Calculated properties

CsTlNb2O7 (P4/mmm) (at 8 GPa) was studied in PET-OMAD-S (machine-learned potential), where its atomic volume equals 14 Å3/atom.
NbOCl3 (P42/mnm) ((001)-plane biaxial strain: -1.2%) was studied in r2SCAN+D3(BJ), where its elastic strain energy equals 1.085 meV atom⁻¹ and its half-trace of the in-plane stress tensor (compression negative) equals -0.444 GPa.
Within revTPSS, LaFeO3 (R3m) is found to have a maximum atom-resolved spin moment of 3.709 μ_B. Measurements on LaFeO3 (orthorhombic perovskite, Pnma) find an ordered moment of 4.6 μB (for Fe).
Within PBE, HfSiO4 (P-421m) is found to have an atomic volume of 10 Å3/atom. When HfSiO4 (I41/amd) is measured, the volume is 10.73 Å³/atom (diffraction).
Within PBE, a free-standing 2D crystal of BN is found to have a CBM depth below vacuum of 1.3 eV.
ScZr3Al12 (P4mm) was studied in r2SCAN, where its ΔH_f equals -0.5 eV/atom.
Within PBE, LiPt7 (Fm-3m) (ε_[110] = +1.6%, uniaxial) is found to have a calculated energy gap of 0.0 eV.
Pb3Ti2SnO9 (Cm) ([001], [010] shear strain component = +3%) was studied in MACE-MPA-0 (machine-learned potential), where its elastic strain energy equals 2.069 meV atom⁻¹ and its τ equals 1.722 GPa.